First-principles data

With optPBE-vdW, we obtain for a neutral vacancy on the gallium sublattice (site 2 of 2) in ordered In0.4Ga0.6N (Imm2, #44) (simulation box of 30 atoms) a total spin moment per cell of 2.999 μB and a maximum site-projected spin moment of 0.508 μB.

With HSE06, we obtain for the (010) surface of PbSnSSe (P21/m) (6.3 Å film) a conduction band minimum below the vacuum level of 3.70 eV.

Calculations on a slab model of the (100) surface of Y-Ru-Ni compound Y4Ru3Ni (roughly 7 Å in thickness, corresponding to a {110} face of the cubic parent) with rev-vdW-DF2 yield a computed bandgap energy of 0.00 eV.

With r2SCAN, we obtain for Cr2GaSe4 (chromium gallium selenide) (Fd-3m, #227) an a-axis length of 10.65 Å.

Calculations on a two-dimensional structure of Bi4Sb2S2Te7 (P1, #1) (layer number N = 1) with r2SCAN+D3(BJ) (remark: doubtful) yield an ionization potential of 5.65 eV.

With r2SCAN, we obtain for neutral indium on the scandium site in Sc2In2S (scandium indium sulfide) (R-3m, #166) (simulation box of 35 atoms) an average displacement of first-nearest-neighbor atoms away from the defect site of -0.004 Å and a maximum displacement of a host atom from its unrelaxed position of 0.669 Å.

Calculations on a gallium atom occupying a tin lattice site (8-fold site) in Sr-Ag-Sn compound Sr2AgSn5 (I4mm, #107) (on 1 of 20 sublattice sites) with HSE06 yield a DOS near E_F (about ±0.4 eV) of 0.346 states/eV per atom.

With PBEsol, we obtain for SrLaPt2P2 (strontium lanthanum platinum phosphide) (P63/mmc, #194) a DOS near E_F (about ±0.4 eV) of 0.356 states/eV per atom.

With BLYP, we obtain for a niobium atom occupying a titanium lattice site in TiRuSi (titanium ruthenium silicide) (Pnma, #62) (on 1 of 8 sublattice sites) (remark: doubtful: it includes the strain energy of another functional's geometry) a substitutional energy of 0.60 eV.

With MACE-MPA-0 (machine-learned potential), we obtain for a neutral vacancy on the selenium sublattice in ordered CdS0.25Se0.25Te0.5 (P-4m2, #115) (32 atoms per supercell, pure elements as reference) a formation energy of 2.37 eV.

With r2SCAN, we obtain for body-centered cubic tantalum an atomic volume of 18.1 Å³/atom. Experiment gives it a volume of 18.01 Å³/atom (diffraction).

Calculations on a nitrogen atom occupying an oxygen lattice site (3-fold site) in ordered Hf0.75Ti0.25O2 (P-43m, #215) (on 1 of 16 sublattice sites) with r2SCAN yield an a-axis length of 5.048 Å, a ⟨d⟩ from the doped site to its 3 NNs of 2.114 Å and a ΔV_atom/V_atom of 1.150 %.

With r2SCAN, we obtain for a nitrogen atom occupying a carbon lattice site in Hf2TlC MAX phase (on 1 of 8 sublattice sites) a DOS near E_F (about ±0.4 eV) of 0.248 states/eV per atom.

With PBEsol, we obtain for Cu3SeSCl2 (C2, #5) an atomic volume of 20.8 Å³/atom.

With HISS, we obtain for a (101) slab of V-Ru compound V8Ru (I4/mmm, #139) (film thickness 8.4 Å) a DOS near E_F (about ±0.2 eV) of 0.827 states/eV per atom.

Calculations on a neutral In vacancy (site 3 of 3) in In6AlSb7 (I-4m2) (28-atom cell, from the pure elements) with AM05 (remark: doubtful: it includes the strain energy of another functional's geometry) yield a formation energy of 2.63 eV.

Calculations on YNbO4 (yttrium niobate) (P2/c, #13) with LDA yield a direction-averaged hole mass m_h (harmonic mean) of 1.732 m_0.

Calculations on MgNi6P4 (magnesium nickel phosphide) (P-6m2, #187) with HSE06 yield a DOS near E_F (about ±0.4 eV) of 0.319 states/eV per atom.

With r2SCAN+SOC, we obtain for a (010) slab of Sc-Zr-In compound ScZr4In (Cmmm, #65) (film thickness 21.2 Å) a computed bandgap energy of 0.00 eV.

With HSE06, we obtain for a (010) slab of Ba2Y2O5 (barium yttrium oxide) (C2/m, #12) (film thickness 4.3 Å) a nearest-neighbor distance averaged over all atoms of 2.282 Å, a distance between the top and bottom atomic planes of the slab of 3.332 Å and a shortest interatomic distance of 2.151 Å.

With HSE06, we obtain for a neutral Zn-on-Ga antisite in Zn3Ga3Al (R-3) (28-atom cell, from the pure elements) (remark: doubtful: it includes the strain energy of another functional's geometry) a formation energy of 0.01 eV.

Calculations on a (100) slab of Sc-Rh-Pt-Sn compound ScRhPtSn (I-4m2, #119) (film thickness 6.3 Å) with mBEEF yield an E_vac − E_F of 4.08 eV.

With N12, we obtain for a lutetium atom occupying a gadolinium lattice site (site 1 of 3) in B-gadolinium oxide (on 1 of 12 sublattice sites) a total spin moment per cell of 77 μB and a maximum site-projected spin moment of 6.741 μB.

Calculations on S substituting for Se (site 2 of 4) in a sheet of WMo2Se4Te2 (1 in 12) with MS0 (remark: doubtful) yield a conduction band minimum below the vacuum level of 4.15 eV.